Computed values

* ordered NbAs0.5P0.5(010) slab (Imm2), slab thickness = 5.1 Å: PBE (remark: doubtful: it includes the strain energy of another functional's geometry) surface energy 2.5 J m-2
* MgHgO2 (C2): PBEsol theoretical VBM–CBM gap 0.0 eV
* LaSiGeTaO8 (I-4m2): HSE06 theoretical VBM–CBM gap 4.8 eV
* rock-salt TaC (Fm-3m), (001) surface, 4.5 Å film: PBE surface energy 1.7 J m-2; vs experimental value: TaC (phase not stated): mean surface energy = 1.29 J/m² (1373 K)
* Al3Cu (C2/m), Sn-on-Al substitution (next to 9 Al and 3 Cu), 1 out of 27: PET-OMAD-S (machine-learned potential) energy of substitution 0.6 eV
* Ga2In2PSb3 (Amm2): PBEsol volume 29 Å³/atom
* ε-gallium selenide, two-dimensional structure, 4-layer: PBE+D3 effective mass of electrons 0.13 mₑ
* Co2SrP2(101) slab (I4/mmm), slab thickness = 7.1 Å: PBEsol average nearest-neighbor distance 2.323 Å, extent of the slab's atomic coordinates along the surface normal 5.992 Å, shortest nearest-neighbor distance 2.100 Å
* BiSbSeTe2, two-dimensional structure: SCAN electron affinity χ 4.5 eV
* CoFeSeTe (Pmm2), two-dimensional structure, 1 monolayer: LDA mean density of states in a window of roughly ±0.2 eV centred on E_F 0.522 states/eV per atom
* α-GeSe (Pnma), sheet, 1 layer: PW91 electron affinity χ 3.4 eV; vs experimental value: GeSe (Pnma): electron affinity = 4.27 eV (ionisation energy less the band gap)
* Na2MgZnAs2 (P-4m2), Al substituting for Zn, under -2% of biaxial strain in the (001) plane, 1 in 4: PBEsol theoretical width of the largest electronic gap close to E_F 0.533 eV, theoretical E_gap (HOMO-LUMO) 0.000 eV
* Mo3NbS4Se4 (Pm), neutral Nb-on-Mo antisite defect (next to 3 S and 3 Se), pure-element reservoirs, 24-atom supercell: r2SCAN+D3(BJ) formation energy E_f -0.6 eV
* Al3PbSr2Ge3H3 (R3): r2SCAN effective mass of electrons 0.27 mₑ
* InScCdO4 (R3m), neutral In-site vacancy, cell size N_atoms = 28: PW91 theoretical width of the largest electronic gap close to E_F 1.310 eV, theoretical E_gap (HOMO-LUMO) 0.000 eV
* Fe2MoB4(001) slab (Immm), slab thickness = 12.5 Å: WC magnetic moment per atom 0.3 μ_B/atom